Computed values

formula	symmetry	case	theory	result	experiment
cubic indium monotelluride	Fm-3m	-1.2% biaxial strain in the (111) plane	rSCAN	volume 30.0 Å³ per atom	unstrained InTe (Fm-3m): volume 29.22 Å³/atom (diffraction)
tetragonal ZrRh2Ni	P4/mmm	-	r2SCAN	volume 14.5 Å³ per atom	-
Sc2CoRu2Ir	C2/m	-	HSE06	calculated band gap 0.00 eV	-
orthorhombic Zr2TiPt3GeSi2	Imm2	+1.5% shear strain between [010] and [001]	PBE0	calculated smallest direct gap 2.562 eV	-